Task: estimate the r2SCAN result for tetragonal TiIr (P4/mmm, #123).
Answer: pressure derivative of the highest mode frequency 2.6 cm-1/GPa, mode Grüneisen parameter γ of the highest optical phonon 3.25, lowest mode Grüneisen constant from 50 cm-1 upwards 2.92 and bulk modulus (K) 245 GPa

Task: estimate the r²SCAN+rVV10 result for alpha-MoO3.
Answer: pressure derivative of the highest mode frequency 1.6 cm-1/GPa, mode Grüneisen parameter γ of the highest optical phonon 0.06, lowest mode Grüneisen constant from 50 cm-1 upwards -0.61 and bulk modulus (K) 41 GPa

Task: estimate the r2SCAN result for MgTaN2 (I41/amd).
Answer: pressure derivative of the highest mode frequency 3.5 cm-1/GPa, mode Grüneisen parameter γ of the highest optical phonon 1.52, lowest mode Grüneisen constant from 50 cm-1 upwards 0.98 and bulk modulus (K) 259 GPa

Q: What does r2SCAN give for fluorite-type PtGa2?
A: The pressure derivative of the highest mode frequency is 2.4 cm-1/GPa, the mode Grüneisen parameter γ of the highest optical phonon is 2.00, the lowest mode Grüneisen constant from 50 cm-1 upwards is 2.0 and the bulk modulus (K) is 135 GPa.

Q: What does r2SCAN give for L21 Co2CrGa?
A: The pressure derivative of the highest mode frequency is 2.2 cm-1/GPa, the mode Grüneisen parameter γ of the highest optical phonon is 1.77, the lowest mode Grüneisen constant from 50 cm-1 upwards is 1.77 and the bulk modulus (K) is 215 GPa.

Task: estimate the r²SCAN+rVV10 result for monoclinic ordered WSe0.5S1.5 (Pm, #6).
Answer: pressure derivative of the highest mode frequency 2.7 cm-1/GPa, mode Grüneisen parameter γ of the highest optical phonon 0.24, lowest mode Grüneisen constant from 50 cm-1 upwards 0.1 and bulk modulus (K) 38 GPa

Q: What does r2SCAN give for Fe15Ni (Pm-3m)?
A: The pressure derivative of the highest mode frequency is 3.4 cm-1/GPa, the mode Grüneisen parameter γ of the highest optical phonon is 2.18, the lowest mode Grüneisen constant from 50 cm-1 upwards is 1.2 and the bulk modulus (K) is 199 GPa.

Q: What does r2SCAN give for tetragonal Zr3Al2 (P4_2/mnm, #136)?
A: The pressure derivative of the highest mode frequency is 5.0 cm-1/GPa, the mode Grüneisen parameter γ of the highest optical phonon is 1.42, the lowest mode Grüneisen constant from 50 cm-1 upwards is 0.2 and the bulk modulus (K) is 111 GPa.

Task: estimate the r2SCAN result for rocksalt ScS.
Answer: pressure derivative of the highest mode frequency 5.9 cm-1/GPa, mode Grüneisen parameter γ of the highest optical phonon 2.00, lowest mode Grüneisen constant from 50 cm-1 upwards 2.0 and bulk modulus (K) 106 GPa

Q: What does r2SCAN give for triclinic CeHf7O16 (P1, #1)?
A: The pressure derivative of the highest mode frequency is 3.4 cm-1/GPa, the mode Grüneisen parameter γ of the highest optical phonon is 0.99, the lowest mode Grüneisen constant from 50 cm-1 upwards is 0.82 and the bulk modulus (K) is 210 GPa.

Q: What does r2SCAN give for tetragonal V3B2 (P4/mbm, #127)?
A: The pressure derivative of the highest mode frequency is 3.9 cm-1/GPa, the mode Grüneisen parameter γ of the highest optical phonon is 1.36, the lowest mode Grüneisen constant from 50 cm-1 upwards is 0.97 and the bulk modulus (K) is 269 GPa.

Task: estimate the r2SCAN result for monoclinic ordered TiGe0.5Si0.5 (P2_1/m, #11).
Answer: pressure derivative of the highest mode frequency 4.9 cm-1/GPa, mode Grüneisen parameter γ of the highest optical phonon 1.56, lowest mode Grüneisen constant from 50 cm-1 upwards 1.2 and bulk modulus (K) 144 GPa

Task: estimate the r2SCAN result for rutile GeO2.
Answer: pressure derivative of the highest mode frequency 5.3 cm-1/GPa, mode Grüneisen parameter γ of the highest optical phonon 1.52, lowest mode Grüneisen constant from 50 cm-1 upwards -2.5 and bulk modulus (K) 245 GPa
Experiment gives it a bulk modulus of 259 GPa (single crystal, ultrasonics).

Q: What does r²SCAN+rVV10 give for triclinic C10H14B2Cl4MnN2O4 (P-1, #2)?
A: The pressure derivative of the highest mode frequency is -22.1 cm-1/GPa, the mode Grüneisen parameter γ of the highest optical phonon is -0.12, the lowest mode Grüneisen constant from 50 cm-1 upwards is -0.14 and the bulk modulus (K) is 19 GPa.

Q: What does r2SCAN give for monoclinic PdSO4 (C2/c, #15)?
A: The pressure derivative of the highest mode frequency is 0.6 cm-1/GPa, the mode Grüneisen parameter γ of the highest optical phonon is 0.01, the lowest mode Grüneisen constant from 50 cm-1 upwards is -1.6 and the bulk modulus (K) is 18 GPa.

Q: What does r2SCAN give for Ca4Ti3O10 (Pbca)?
A: The pressure derivative of the highest mode frequency is 6.1 cm-1/GPa, the mode Grüneisen parameter γ of the highest optical phonon is 1.25 and the bulk modulus (K) is 165 GPa.

Q: What does r2SCAN give for Ca2ZrTiGe2O10 (P-1)?
A: The pressure derivative of the highest mode frequency is 5.3 cm-1/GPa, the mode Grüneisen parameter γ of the highest optical phonon is 0.68, the lowest mode Grüneisen constant from 50 cm-1 upwards is 0.01 and the bulk modulus (K) is 112 GPa.

Q: What does r2SCAN give for tetragonal Co4Ni (I4/m, #87)?
A: The pressure derivative of the highest mode frequency is 2.8 cm-1/GPa, the mode Grüneisen parameter γ of the highest optical phonon is 2.27, the lowest mode Grüneisen constant from 50 cm-1 upwards is 1.32 and the bulk modulus (K) is 213 GPa.

Task: estimate the r2SCAN result for Hf6PtAl2 (P-62m).
Answer: pressure derivative of the highest mode frequency 4.0 cm-1/GPa, mode Grüneisen parameter γ of the highest optical phonon 1.62, lowest mode Grüneisen constant from 50 cm-1 upwards 0.4 and bulk modulus (K) 129 GPa

Q: What does r2SCAN give for pyrite-type AuSb2?
A: The pressure derivative of the highest mode frequency is 2.4 cm-1/GPa, the mode Grüneisen parameter γ of the highest optical phonon is 1.20, the lowest mode Grüneisen constant from 50 cm-1 upwards is 0.2 and the bulk modulus (K) is 81 GPa.

Q: What does r²SCAN+U give for rhombohedral MoF3 (R-3c, #167)?
A: The pressure derivative of the highest mode frequency is -2.3 cm-1/GPa, the mode Grüneisen parameter γ of the highest optical phonon is -0.08, the lowest mode Grüneisen constant from 50 cm-1 upwards is -0.25 and the bulk modulus (K) is 22 GPa.

Q: What does r2SCAN give for ZnS (P63mc)?
A: The pressure derivative of the highest mode frequency is 4.8 cm-1/GPa, the mode Grüneisen parameter γ of the highest optical phonon is 1.10, the lowest mode Grüneisen constant from 50 cm-1 upwards is -1.1 and the bulk modulus (K) is 79 GPa.
When ZnS (zincblende, F-43m) is measured, the bulk modulus is 76 GPa.

Task: estimate the r²SCAN+rVV10 result for rhombohedral Bi2GeTe4 (R-3m, #166).
Answer: pressure derivative of the highest mode frequency 3.0 cm-1/GPa, mode Grüneisen parameter γ of the highest optical phonon 0.60, lowest mode Grüneisen constant from 50 cm-1 upwards 0.0 and bulk modulus (K) 31 GPa

Task: estimate the r2SCAN result for rhombohedral ordered BaZr0.25Ti0.75O3 (R-3m, #166).
Answer: pressure derivative of the highest mode frequency 8.5 cm-1/GPa, mode Grüneisen parameter γ of the highest optical phonon 1.40, lowest mode Grüneisen constant from 50 cm-1 upwards -2.7 and bulk modulus (K) 137 GPa

Task: estimate the r2SCAN result for cubic Ga4As3N (P-43m, #215).
Answer: pressure derivative of the highest mode frequency 8.4 cm-1/GPa, mode Grüneisen parameter γ of the highest optical phonon 1.68, lowest mode Grüneisen constant from 50 cm-1 upwards -0.9 and bulk modulus (K) 88 GPa

Q: What does r2SCAN give for orthorhombic TaB (Cmcm, #63)?
A: The pressure derivative of the highest mode frequency is 3.8 cm-1/GPa, the mode Grüneisen parameter γ of the highest optical phonon is 1.92, the lowest mode Grüneisen constant from 50 cm-1 upwards is 1.43 and the bulk modulus (K) is 300 GPa.
Experiment gives it a bulk modulus of 302 GPa (compression measurement).

Task: estimate the r2SCAN result for cubic ordered Ga0.875Al0.125As (F-43m, #216).
Answer: pressure derivative of the highest mode frequency 6.4 cm-1/GPa, mode Grüneisen parameter γ of the highest optical phonon 1.30, lowest mode Grüneisen constant from 50 cm-1 upwards -1.1 and bulk modulus (K) 73 GPa

Task: estimate the r²SCAN+rVV10 result for Ruddlesden-Popper Ba4Zr3S10 (I4/mmm, #139).
Answer: pressure derivative of the highest mode frequency 8.2 cm-1/GPa, mode Grüneisen parameter γ of the highest optical phonon 1.41, lowest mode Grüneisen constant from 50 cm-1 upwards -0.1 and bulk modulus (K) 70 GPa

Q: What does r2SCAN give for CsCl-type ScRh?
A: The pressure derivative of the highest mode frequency is 2.8 cm-1/GPa, the mode Grüneisen parameter γ of the highest optical phonon is 2.12, the lowest mode Grüneisen constant from 50 cm-1 upwards is 2.12 and the bulk modulus (K) is 150 GPa.

Task: estimate the r²SCAN+rVV10 result for monoclinic CuCdAlTe3 (Cm, #8).
Answer: pressure derivative of the highest mode frequency 7.3 cm-1/GPa, mode Grüneisen parameter γ of the highest optical phonon 1.16, lowest mode Grüneisen constant from 50 cm-1 upwards -1.2 and bulk modulus (K) 52 GPa

Q: What does r2SCAN give for Sr7H12Br2 (P-6)?
A: The pressure derivative of the highest mode frequency is 24.1 cm-1/GPa, the mode Grüneisen parameter γ of the highest optical phonon is 0.88, the lowest mode Grüneisen constant from 50 cm-1 upwards is 0.69 and the bulk modulus (K) is 39 GPa.

Q: What does r2SCAN give for Ca2Ge3O8 (C2/m)?
A: The pressure derivative of the highest mode frequency is 4.8 cm-1/GPa, the mode Grüneisen parameter γ of the highest optical phonon is 0.99, the lowest mode Grüneisen constant from 50 cm-1 upwards is 0.49 and the bulk modulus (K) is 147 GPa.